Computed values

| Crystal | Symmetry | System | measured | Method | Remark | Result |
|---|---|---|---|---|---|---|
| BiSbO3 | Pna21 | - | - | PBEsol | - | average electronic part of the relative permittivity 5.700; mean long-wavelength refractive index 2.387 |
| Sr-Ca-Zn compound SrCa₃Zn₂ | P4mm | - | - | HSE06 | - | heat of formation -0.12 eV/atom |
| CaCu₂Se₂ (calcium copper selenide) | P3̄m1 | - | - | LDA | - | direction-averaged hole mass mh (harmonic mean) 0.224 m_e; elastic constant C11 138.6 GPa; elastic constant C12 58.45 GPa; elastic constant C13 51.37 GPa; elastic constant C33 133.2 GPa |
| Ta₂TiSnS₈ (tantalum titanium tin sulfide) | P1̄ | - | - | r2SCAN+D3(BJ) | - | calculated density 5.214 g/cm³; average nearest-neighbor distance 2.464 Å; lattice parameter a 6.758 Å; unit-cell edge length b 6.777 Å; lattice constant c 7.033 Å; avg. distance from Ta to its 6 NNs 2.465 Å |
| Ta-Fe-Ir compound TaFeIr₂ | I4̄m2 | - | - | HSE06 | not the ground state | volume 14.7 Å³ per atom |
| LaNaS₂ (lanthanum sodium sulfide) | R3m | - | - | r2SCAN+rVV10 | - | computed band gap 2.88 eV |
| cubic BaF₂ | - | +1.6% equibiaxial strain in (110) | unstrained BaF2 (Fm-3m): band gap 10.5 eV | HSE06 | - | computed band gap 8.69 eV |
| In₃SbTe₂ | Immm | under 1 GPa | - | vdW-DF2 | - | DOS near EF (about ±0.2 eV) 0.386 states/eV per atom |
| K2Be2PAs | P-6m2 | - | - | PBEsol | - | volume 21.3 Å³ per atom |
| Kr | Pm3̄n | under 1.5 GPa | - | optPBE-vdW | - | volume 39.8 Å³ per atom |
| CaCuTeF | P4/nmm | - | - | HSE06 | - | lattice parameter a 4.085 Å; lattice constant c 9.175 Å; calculated density 5.429 g/cm³; average nearest-neighbor distance 2.527 Å; min. Te–1NN distance 2.663 Å; longest Te bond length in the first coordination shell 2.663 Å |
| Sr-In-Pd compound SrIn₅Pd₂ | Immm | - | - | SevenNet-0 (machine-learned potential) | - | heat of formation -0.47 eV/atom |
| Al₂Si₂O₇ | C2/m | - | - | HSE06 | - | computed band gap 7.35 eV |
| PbB₂HfSe₆ | R3̄ | - | - | MS-B86bl | - | conduction-band effective mass 0.39 m_e |
| CaAuMnSi₂ (calcium gold manganese silicide) | I4̄m2 | - | - | HSE03 | without LO-TO splitting | highest Γ-point phonon frequency 426 cm^-1 |
| hexagonal LiO | P63/mmc | -1% biaxial strain in the (11-20) plane | unstrained LiO (P63/mmc): optical gap 3.0 eV (powder, 295 K, UV/Vis diffuse reflectance) | HISS | - | computed band gap 5.70 eV |